Computed values

When a freestanding sheet of Mo2SSe3 (+1% uniaxial strain in its plane, at right angles to a shortest lattice vector) is calculated with WC, the theoretical lowest direct band-gap energy E_dir is 1.571 eV. We ran HSE06 on Pb7S4Se3 [R3m, No. 160] and found that its theoretical band gap is 0.71 eV. When a freestanding sheet of MgCdCl4 (+1% uniaxial strain in its plane, at right angles to a shortest lattice vector) is calculated with r2SCAN, the theoretical lowest direct band-gap energy E_dir is 5.094 eV. When Co3NiCu [R3m] (-1.6% uniaxial strain along [0001]) is calculated with SevenNet-0 (machine-learned potential), the volume per atom is 11.0 Å3/atom. When anatase (TiO2) (+3% biaxial strain in the (001) plane, other dimensions held) is calculated with PBEsol (remark: without LO-TO splitting), the highest phonon wavenumber at q = 0 (without LO–TO splitting) is 543 cm-1. Experimentally, unstrained TiO2 (anatase, I41/amd) has a highest zone-centre phonon of 639 cm⁻¹ (powder, Raman). When CoCuAl2 [P4/mmm, No. 123] is calculated with BLYP, the magnetic moment is 0.10 μB/atom. When MgSiO3 [R32] is calculated with WC, the electron effective mass is 0.37 m0. When orthorhombic MgSiN2 (+2.4% biaxial strain in the (010) plane) is calculated with PBE+D3(BJ), the energy difference ΔE with respect to the unstrained lattice is 10.68 meV/atom and the average of the two in-plane principal stresses (tension taken as positive) is 6.976 GPa.